DFT results

We ran AM05 on BiTeF (space group No. 186) ((0001) in-plane biaxial strain of +1%) (remark: without LO-TO splitting) and found that its top zone-centre optical mode is 209 cm-1. When InGa3P3Bi (space group R3m) is calculated with r²SCAN, the density is 5.340 g/cm^3, the average nearest-neighbor distance is 2.436 Å, the lattice parameter a is 4.086 Å, the cell parameter along the c axis is 40.38 Å and the average of the 4 shortest interatomic distances from the Bi site is 2.650 Å. When In₂Lu₂Se₅S (space group No. 8) is calculated with r2SCAN+D3(BJ), the directionally averaged hole effective mass (harmonic mean) is 0.436 m_e, the G_Hill is 17.74 GPa, the polycrystalline Young's modulus (Hill) is 45.72 GPa and the Voigt-Reuss-Hill Poisson ratio ν_VRH is 0.288. When hexagonal FeInO₃ (3 GPa) is calculated with HSE06 (remark: not the ground state), the maximum spin magnetic moment on a single atom is 4.111 μ_B. When Hg8S6TeSe (space group Pm) is calculated with PBEsol, the K_0 is 56 GPa. When CaSrBa₂ (space group No. 216) is calculated with rev-vdW-DF2, the volume is 52.5 Å³/atom. When GaSBr (space group No. 31) is calculated with LDA, the K_0 is 24 GPa. We ran optPBE-vdW on Pt₂CaSiGe (space group No. 107) and found that its volume is 18.8 Å³/atom. When ZrTiTe4 (space group P2/m) (+1.8% shear strain between [010] and [100]) is calculated with HSE06+D3(BJ) (remark: without LO-TO splitting), the top zone-centre optical mode is 285 cm-1. In experiments on SrF2 (fluorite, Fm-3m), the static permittivity is 6.3 (200 K). We ran r²SCAN on SrF2 (space group P-62m) and found that its static dielectric constant is 10.0. We ran HSE06 on AuMgSrSi₂ (space group No. 119) and found that its min. optical phonon freq. at Γ (imag. as negative) is 83.54 cm-1. When Al₄GaN₅ (space group No. 44) is calculated with M06-SX, the calculated direct band gap is 4.712 eV. Experimentally, unstrained TeO3 (R-3c) has a volume of 11.35 Å³/atom (diffraction). We ran OFR2 on tellurium trioxide (TeO₃) (space group No. 167) (uniaxially strained by +3% along [0001]) and found that its volume is 11.6 Å³/atom. When Zn₂BeSeTe₂ (space group No. 186) is calculated with LDA, the volume is 23.5 Å³/atom. When BiSnIn (space group No. 216) is calculated with HSE06 (remark: doubtful: it includes the strain energy of another functional's geometry), the formation energy per atom is 0.19 eV/atom. We ran HSE06 on SiSn (space group R-3m) and found that its volume is 26.9 Å³/atom. We ran v2-sregTM on ZnCoSr₂O₂Se₂ (space group No. 156) (uniaxially strained by -1% along [112̄0]) (remark: not the ground state) and found that its calculated band gap E_g is 0.73 eV. We ran vdW-DF3-opt1 on ZnCdMg₂Se₃S (space group No. 8) and found that its calculated band gap E_g is 1.61 eV. Experiment gives NiSi2 (Fm-3m) a volume of 13.17 Å³/atom (diffraction). We ran LDA on CaF2-type nickel disilicide and found that its volume is 12.9 Å³/atom. When MnLa₂O₄ (space group No. 139) is calculated with r2SCAN+rVV10, the maximum spin magnetic moment on a single atom is 2.833 μ_B. We ran PET-MAD-S 1.6 (machine-learned potential) on Cd₃MgSeTe₃ (space group No. 25) and found that its min. optical phonon freq. at Γ (imag. as negative) is 30.28 cm-1. We ran PBEsol on AlTi₂W (space group No. 131) and found that its formation energy per atom is -0.15 eV/atom. When Cs2LaBiS4 (space group P2/m) (on the lattice of Rb2LaBiS4) is calculated with HSE06, the calculated direct band gap is 2.918 eV. When ScCa2BiO6 (space group R3) is calculated with r2SCAN+D3(BJ)-ATM, the calculated band gap E_g is 2.87 eV. When In2Ga3NAs4 (space group R3m) is calculated with PBEsol, the volume is 22.1 Å³/atom. We ran optB88-vdW on MgInAlO4 (space group Imma) (remark: doubtful: it includes the strain energy of another functional's geometry) and found that its formation energy per atom is -2.61 eV/atom. When Sn₂Mg₂Se₃Te (space group No. 8) is calculated with r2SCAN+SOC, the volume is 25.8 Å³/atom. We ran PBEsol on Cd2AgGaTe4 (space group I-42m) and found that its K_0 is 45 GPa. When AlIrNb₆ (space group No. 200) (constrained to the W₆IrAl lattice) is calculated with r²SCAN, the electron-phonon interaction constant lambda is 0.700 and the electron mean free path at 300 K is 2.746 nm. We ran MACE-MPA-0 (machine-learned potential) on W₂CSi (space group No. 31) and found that its formation energy per atom is 0.06 eV/atom. When Ti₃ZrN₂ (space group No. 74) (8 GPa) is calculated with HSE06, the calculated band gap E_g is 0.00 eV. When TaScSr₂O₆ (space group No. 123) is calculated with PBEsol, the K_0 is 164 GPa.